Computed values

Task: estimate the DFT-PBE result for NiFe [R3̄m].
Answer: V/N 11.3 Å³ per atom
Experimentally, NiFe (P4/mmm) has a volume of 11.49 Å³/atom (diffraction).

Q: What does DFT-PBE give for Cs₅AgSe₃ [P6̄2m]?
A: The V/N is 47.7 Å³ per atom.

Q: What does DFT-r2SCAN give for MoCo₂B₄ [Immm]?
A: The V/N is 8.1 Å³ per atom.
Experimentally, it has a volume of 8.34 Å³/atom (diffraction).

Task: estimate the DFT-PBEsol result for scheelite-type RbTcO₄ [I4₁/a].
Answer: V/N 18.5 Å³ per atom
Measurements on RbTcO4 (I41/a) find a volume of 18.70 Å³/atom (diffraction).

Q: What does PET-OMAD-S (machine-learned potential) give for α-quartz SiO₂?
A: The V/N is 12.9 Å³ per atom.
Experimentally, SiO2 (P3221) has a volume of 12.57 Å³/atom (diffraction).

Q: What does PET-OMat-S (machine-learned potential) give for TiVFe₂ [P4/mmm]?
A: The V/N is 12.4 Å³ per atom.

Task: estimate the DFT-PBE result for Ti₂NbCN₂ [P3̄m1].
Answer: V/N 10.2 Å³ per atom

Q: What does DFT-PBE give for NbSiC₂ [P3m1]?
A: The V/N is 12.4 Å³ per atom.